Calculated properties

TaWC2 [P4/mmm]; DFT-PBE; volume 10.9 Å³ per atom
ZrRu3C [Pm-3m], at 4 GPa; PBE+rVV10L; volume 13.4 Å³ per atom
MnFe2 [P-3m1]; MEAM (force field); volume 11.9 Å³ per atom
Nb2O5 [I4/mmm]; DFT-r2SCAN; volume 18.8 Å³ per atom [experiment: Nb2O5 (C2/c): volume 11.91 Å³/atom (diffraction)]
cubic Li3Bi [Fm-3m]; optB88-vdW; volume 18.8 Å³ per atom
Sn2HfZrO6 [R3m], at 6 GPa; DFT-PBE; volume 14.1 Å³ per atom
WMoS2Se2 [P-3m1], uniaxial [1-100] strain of -1%; GFN1-xTB (tight binding) (remark: doubtful: it relaxed to a cell whose proportions differ from the given one's by over 8%); volume 18.2 Å³ per atom
CsKCrO3 [Cmce]; PBE+U; volume 21.8 Å³ per atom
Li2AuSn [F-43m], ε_biax = +1.2% in the (111) plane; rev-vdW-DF2; volume 17.9 Å³ per atom [experiment: unstrained Li2AuSn (F-43m): volume 16.68 Å³/atom (diffraction)]
SiGe2N4 [I-42d], -1% biaxial strain in the (001) plane; WC; volume 10.8 Å³ per atom
ScAlGaN3 [Cm]; SevenNet-l3i5 (machine-learned potential); volume 12.3 Å³ per atom
ZrSi2O6 [C222]; DFT-PBEsol; volume 17.2 Å³ per atom
stannite-type Cu2CdSnTe4, ε_biax = +1.2% in the (001) plane; DFT-PBEsol; volume 29.6 Å³ per atom
Cd4S3Se [P3m1]; Stillinger-Weber (force field); volume 25.5 Å³ per atom
Sn5C4Ge [R3m]; DFT (LDA); volume 17.6 Å³ per atom
GeSi7C7Sn [P3m1], uniaxial [0001] strain of +1%; MACE-MPA-0 (machine-learned potential); volume 12.3 Å³ per atom